## NaNbSe2 [P63/mmc]
r2SCAN+rVV10 with independent particles and r2SCAN+rVV10's gap results
electronic permittivity by independent particles: 12.23
spread of the onset of absorption between polarisations: 0.32 eV

## LaRu2P2 [I4/mmm]
anisotropic Eliashberg theory in PBEsol results
superconducting temperature by anisotropic Eliashberg theory: 4.2 K
measured: superconducting temperature = 4.1 K (by magnetisation measurements, on single crystals)

## LiSn [P2/m, monoclinic]
r2SCAN results
phonon-limited resistivity at 300 K along the best direction: 11.29 μΩ cm
ratio of the highest to the lowest resistivity by direction: 2.68
phonon-limited resistivity at 77 K by Ziman's formula in r2SCAN: 2.99 μΩ cm
rise of the phonon-limited resistivity with temperature at 300 K in r2SCAN: 0.35 % per K
Drude lifetime of the electrons at 300 K in r2SCAN: 7.5 fs
plasma energy in r2SCAN: 6.59 eV

## ScAuSi [P6̄m2, hexagonal]
r2SCAN+rVV10, for the best-conducting or the mean polarisation results
photon energy at which transitions between bands give an ε2 of 1 for the best-conducting or the mean polarisation: 0.53 eV
energy of the lowest plasmon for the best-conducting or the mean polarisation: 14.55 eV